Simulation summary

Within PBEsol, L12 Pd3Fe (opposite spins on successive (110) layers) is found to have a density of states N(E) averaged over approximately EF ± 0.4 eV of 1.017 states/eV per atom, a largest atomic spin magnetic moment of 3.248 μB and a relative energy vs. the run started from ferromagnetic order of 47.13 meV per Fe atom. Experimentally, Pd3Fe (AuCu3 type, Pm-3m) has an ordered moment of 2.73 μB (for Fe, literature value, atomic order possibly incomplete).
IrGa2O6 in Pnnm (-2% uniaxial strain along [100]) was studied in PBEsol, where its density of states N(E) averaged over approximately EF ± 0.4 eV equals 0.488 states/eV per atom, its strain energy equals 1.320 meV/atom and its uniaxial stress (tension positive) equals -1.671 GPa.
cubic Pt12Mo in No. 204 was studied in rMGGAC, where its density of states N(E) averaged over approximately EF ± 0.4 eV equals 1.026 states/eV per atom.
Within r2SCAN, tetragonal Ga6Ni2Co3Rh in No. 139 ((110) plane strained biaxially by +3%) is found to have a density of states N(E) averaged over approximately EF ± 0.4 eV of 0.345 states/eV per atom, a spin polarisation of the electronic states near the Fermi level of 5.73 %, a largest atomic spin magnetic moment of 1.205 μB, a strain energy of 12.98 meV/atom and an average of the two in-plane principal stresses (tension taken as positive) of 5.803 GPa.
hexagonal BiFeTi3Sc3Sb in No. 174 was studied in PBEsol, where its density of states N(E) averaged over approximately EF ± 0.4 eV equals 1.098 states/eV per atom, its spin polarisation of the electronic states near the Fermi level equals 4.54 % and its largest atomic spin magnetic moment equals 0.904 μB.
trigonal Ru2Ni4CoGe4 in No. 156 was studied in AM05, where its density of states N(E) averaged over approximately EF ± 0.4 eV equals 0.825 states/eV per atom.
Within r2SCAN+SOC, monoclinic AgAlMo8Nb4Ti2 in No. 12 is found to have a density of states N(E) averaged over approximately EF ± 0.4 eV of 0.944 states/eV per atom.
monoclinic W8Ta2Zr in No. 12 was studied in HISS, where its density of states N(E) averaged over approximately EF ± 0.4 eV equals 0.417 states/eV per atom.
monoclinic C6H5NTe3 in No. 11 (at a pressure of 1 GPa) was studied in r2SCAN (remark: doubtful), where its density of states N(E) averaged over approximately EF ± 0.4 eV equals 0.124 states/eV per atom.
Within v2-sregTM, tetragonal Au2USi2 in No. 139 is found to have a density of states N(E) averaged over approximately EF ± 0.4 eV of 0.990 states/eV per atom and a largest atomic spin magnetic moment of 2.485 μB. Experiment gives it an ordered moment of 0.9 μB (tetragonal ThCr2Si2 type, single crystal, for U, 2 K, single-crystal neutron diffraction with bulk magnetization).
Within r2SCAN, tetragonal In2Sr4N in No. 141 is found to have a density of states N(E) averaged over approximately EF ± 0.4 eV of 0.410 states/eV per atom.
Within HSEsol, orthorhombic Pt4Y3As4 in No. 71 is found to have a density of states N(E) averaged over approximately EF ± 0.4 eV of 0.263 states/eV per atom.